Computed values

When FeSb2S4 (Pnma) is measured, the Debye temperature is 247 K (orthorhombic berthierite, ceramic, calorimetric, heat capacity below 6 K). vdW-DF3-opt2 predicts that berthierite (FeSb<sub>2</sub>S<sub>4</sub>) has a longitudinal speed of sound of 4.37 km/s, a transverse speed of sound of 2.45 km/s and a Debye temperature of 298 K.
Experiment gives YNiC2 (Cm) a Debye temperature of 582 K (calorimetric, relaxation calorimetry). BLYP gives YNiC<sub>2</sub> (Amm2) a longitudinal speed of sound of 6.68 km/s, a transverse speed of sound of 3.84 km/s and a Debye temperature of 539 K.
In experiments on GaTe (C2/m), the Debye temperature is 158 K (monoclinic). MS2 gives monoclinic gallium monotelluride (C2/m) a longitudinal speed of sound of 2.26 km/s, a transverse speed of sound of 1.39 km/s and a Debye temperature of 124 K.
Experimentally, Sc (P63/mmc) has a longitudinal speed of sound of 5.57 km/s (polycrystal, transducer transit time), a transverse speed of sound of 3.07 km/s (polycrystal, transducer transit time) and a Debye temperature of 359 K (hex, low-temperature value). rVV10 gives α-scandium a longitudinal speed of sound of 5.73 km/s, a transverse speed of sound of 3.27 km/s and a Debye temperature of 373 K.